[PBE] zinc-blende ZnS(110) surface (space group No. 216), t_film = 7.6 Å (remark: doubtful: it includes the strain energy of another functional's geometry): surface energy = 0.4 J/m2
[r2SCAN] lithium niobite (NbLiO2), neutral Li-on-Nb antisite, 32-atom supercell, elemental reference states: defect formation energy = 2.2 eV
[PBEsol] monoclinic LaKSiS4 (space group No. 11), Cl at the S position (site 3 of 3), 6.25% Cl substitution: theoretical widest gap near the Fermi level = 2.504 eV, theoretical gap between filled and empty levels = 0.000 eV
[PBE+D3(BJ)] rhombohedral ZnSiN2(11-20) surface (space group No. 160), t_film = 9.1 Å (remark: doubtful: it includes the strain energy of another functional's geometry): surface energy = 1.4 J/m2
[PBEsol] trigonal Sr2H3I (space group No. 164), neutral vacancy on the I sublattice, 24-atom supercell, elemental reference states (remark: doubtful: it includes the strain energy of another functional's geometry): defect formation energy = 3.8 eV
[LDA] PdAuSn8 (space group C222), (010) surface, 5.8 Å film (remark: doubtful: it includes the strain energy of another functional's geometry): surface energy = 0.5 J/m2
[r2SCAN] orthorhombic GaInPSb (space group No. 25), neutral interstitial Li, 32-atom supercell: largest shift of a host atom = 0.149 Å
[PBE] trigonal Zn3MgS2Se2(11-20) surface (space group No. 156), t_film = 10.0 Å: theoretical smallest direct gap = 2.174 eV
[PBEsol] TiAl (space group Amm2): density of states within about 0.4 eV of the Fermi level = 0.930 states/eV per atom
[r2SCAN] monoclinic HfZnNa2O4(010) surface (space group No. 12), t_film = 6.3 Å: surface energy = 1.4 J/m2
[PET-OMat-S (machine-learned potential)] orthorhombic Ni2GeSi (space group No. 26) (remark: without LO-TO splitting): top optical phonon = 363 cm-1
[PBEsol] monoclinic TiHfSi4(001) surface (space group No. 13), t_film = 9.0 Å: surface energy = 2.0 J/m2
[PBEsol] rutile TiO2(100) surface (space group No. 136), t_film = 6.9 Å: ionization energy = 7.8 eV; vs experiment: TiO2 (P42/mnm): ionisation energy 7.57 eV (single crystal, (001) face, UPS work function plus XPS valence-band edge)
[MACE-MPA-0 (machine-learned potential)] trigonal Ga2InScO6 (space group No. 164), neutral vacancy on the Ga sublattice, 30-atom supercell, elemental reference states: defect formation energy = 8.7 eV
[PBE] orthorhombic AlNiLaSb(100) surface (space group No. 31), t_film = 8.5 Å: density of states within about 0.2 eV of the Fermi level = 0.539 states/eV per atom
[LDA] thenardite (Na2SO4) (space group No. 70), (010) surface plane, t_film = 7.1 Å: ionization energy = 6.7 eV